Calculated properties

| crystal | symmetry | system | expt. | functional | remark | result |
|---|---|---|---|---|---|---|
| hexagonal InGaO$_{3}$ | P6$_{3}$/mmc, no. 194 | Pm substituting for In, in the growth limit that most favours this defect | - | r2SCAN with HSE06 band edges | - | defect formation energy ΔH$_{D}$,q (q = 0, E$_{F}$ = E$_{V}$) 1.15 eV |
| MnCo | P4/nmm, no. 129 | - | - | r2SCAN | - | energy above hull (E$_{hull}$) 63 meV per atom; E$_{coh}$ per atom 4.10 eV per atom; density of states at the Fermi energy 0.48 per eV per atom; unenhanced Sommerfeld coefficient γ 2.28 mJ/(mol K²); theoretical density 7.69 g cm⁻³ |
| Ti$_{2}$MnIr$_{2}$CuGa$_{2}$ | P$\bar{4}$m2, no. 115 | - | - | r2SCAN+SOC | - | Ti orbital magnetic moment (spin quantization axis along c) -0.006 μ_B; Mn orbital magnetic moment (spin quantization axis along c) 0.056 μ_B; Ga orbital magnetic moment (spin quantization axis along c) 0.003 μ_B; Ti orbital moment for magnetization along the b axis -0.024 μ_B; Mn orbital moment for magnetization along the b axis 0.035 μ_B; Ga orbital moment for magnetization along the b axis 0.000 μ_B |
| ZnIn$_{2}$Te$_{3}$S | P1, no. 1 | - | - | r2SCAN+rVV10 | - | Zn RMS displacement per axis at 298 K 0.130 Å; In RMS displacement per axis at 298 K 0.124 Å; Te RMS displacement per axis at 298 K 0.118 Å; S RMS displacement per axis at 298 K 0.120 Å |
| CuNb$_{3}$O$_{8}$ | P2$_{1}$/c, no. 14 | at the r²SCAN equilibrium geometry | smallest direct gap 1.45 eV (powder, optical absorption edge) | G0W0 from r2SCAN | - | computed lowest direct bandgap 1.29 eV |
| eulytite-type Bi$_{4}$Ge$_{3}$O$_{12}$(110)/zinc-blende ZnTe(110) heterojunction | - | - | - | r2SCAN+rVV10 with HSE06 band edges | this method missed its lab check | conduction band step from ZnTe to Bi$_{4}$Ge$_{3}$O$_{12}$ -0.29 eV |
| Mg3ZrIr4 | Im-3m | - | - | r2SCAN | - | asymmetry parameter η of the Ir EFG tensor 0.00; Ir quadrupolar coupling magnitude 226 MHz; maximum iridium nuclear quadrupole resonance (NQR) frequency 113 MHz |
| VNiPt$_{6}$ | P4/mmm, no. 123 | - | - | r2SCAN+SOC | - | Ni orbital magnetic moment (spin quantization axis along c) 0.077 μ_B; Ni orbital magnetic moment (spin quantization axis along a) 0.049 μ_B |
| SrF4 | C2/m | - | - | r2SCAN shifted to the HSE06 gap | - | Abbe number 9.2 |
| NiPt6Ga | P4/mmm | - | - | r2SCAN | - | average Bader charge of Ni 0.62 e; average Bader charge of Pt -0.27 e; average Bader charge of Ga 1.01 e |
| CoMn$_{2}$SiO$_{4}$ | Cm, no. 8 | - | - | r2SCAN+U | - | Co RMS displacement per axis at 298 K 0.101 Å; Mn RMS displacement per axis at 298 K 0.097 Å; Si RMS displacement per axis at 298 K 0.081 Å; O RMS displacement per axis at 298 K 0.098 Å |
| stibnite (antimony trisulfide) | - | F substituting for S, on the 4c site with fractional coordinates (0.38, 0.25, 0.56) | - | HSE06 | further charges may be stable | trap level E$_{t}$ − E$_{v}$ (-1/+1) 1.48 eV; trap depth E$_{c}$ − E$_{t}$ (-1/+1) 0.33 eV |